Compound, Space group, Case, Functional, Remark, Calculated bandgap energy [eV], measured
GaAl3N4, "C2/m, #12", -, DFT-LDA, -, 3.01, "GaAl3N4 (alloy, P63mc): band gap = 5.2 eV (film, doped, 295 K, photoluminescence)"
Sn2GeS5Se, "P3m1, #156", -, CAM-B3LYP, -, 3.24, -
BiN2F5, Immm, -, DFT-LDA, -, 2.48, -
MgMnSi, "P4/nmm, #129", -, r²SCAN+D3(BJ), not the ground state, 0.00, -
Li2CrOBr5, "Cm, #8", -, PBEsol+U, -, 0.98, -
KCaBN2, "I-4m2, #119", -, HSE, -, 2.52, -
CsWBr6, R-3m, +4.5% biaxial strain in the (0001) plane, mBEEF, -, 0.00, -
LaPdCuZn, R3m, -3.6% biaxial strain in the (11-20) plane, r²SCAN, -, 0.00, -
In2GaN3, "P-3m1, #164", P = 10 GPa, GGA-PBEsol, -, 0.68, -
SrAl2Te4, "I422, #97", -, r²SCAN, -, 1.92, -
ZrSi2, P6222, -, LDA (VWN), -, 0.00, "ZrSi2 (Cmcm): band gap = 0 eV (metallic, no gap)"
Ta5Si, Cmmm, -, HSE, -, 0.00, -
RbBa2TlI6, "R3, #146", -, optB88-vdW, -, 3.78, -
Ca6AlPbO2, "Fm-3m, #225", -, HSE, -, 0.00, -
GaAl3PN2As, "Pm, #6", -, r²SCAN+D3(BJ), -, 0.16, -
TaCr2C2N, "Amm2, #38", -, rMS-RPBEl, -, 0.00, -
CaSr3S4, P4/mmm, +3% biaxial strain in the (100) plane, DD-RSH-CAM, -, 4.23, -
PbGeSi, "C2/m, #12", fixed SnGeSi cell, HSE12+SOC, -, 0.00, -
bromine monochloride (BrCl), "Cmcm, #63", biaxially strained by +1% in the (100) plane, rVV10, doubtful: it relaxed to a cell whose proportions differ from the given one's by over 8%, 1.49, -
SrPdH2, R-3m, on the lattice of BaPdH2, HSE, -, 1.82, -
wurtzite beryllium selenide, -, -, LDA (VWN), -, 3.10, BeSe (F-43m): band gap = 4.2 eV
Ta2NbPd, "P4/mmm, #123", -, r²SCAN+SOC, -, 0.00, -
Cs3KPb4O6, "R3, #146", -, evGW0@PBEsol, -, 2.75, -
ScTiSnN, "P-3m1, #164", -, HSE, -, 0.00, -